We ran SevenNet-0 (machine-learned potential) on rock-salt ScSb [Fm3̄m] and found that its V/N is 25.8 Å^3/atom. As measured, it has a volume of 25.05 Å³/atom (diffraction).
When triclinic Cs₂NaLi₂Br₅ [P1] is calculated with PET-OMAD-S+D3(BJ) (machine-learned potential), the V/N is 29.6 Å^3/atom.
We ran HSE12s+SOC on Sr4Au3Sb [I4/mmm] (-1% biaxial strain in the (001) plane) and found that its V/N is 29.2 Å^3/atom.
We ran PET-OMAD-S (machine-learned potential) on orthorhombic Co₂C [Pnnm] (ε_[100] = -2.25%, uniaxial) and found that its V/N is 8.7 Å^3/atom. Experiment gives unstrained Co2C (Pnnm) a volume of 9.38 Å³/atom (diffraction).
We ran MACE-MPA-0 (machine-learned potential) on Ba2RuCoO6 [Fm-3m] and found that its V/N is 13.5 Å^3/atom.
When orthorhombic TaW₂Ga [Ama2] is calculated with DFT-PBEsol, the V/N is 15.7 Å^3/atom.
When orthorhombic Li₂CaAsP [Fmm2] (ordered Fmm2 structure) is calculated with DFT-r2SCAN, the V/N is 18.0 Å^3/atom.
When CH3N3O2Se [P-1] (at 4 GPa) is calculated with rVV10, the V/N is 10.2 Å^3/atom.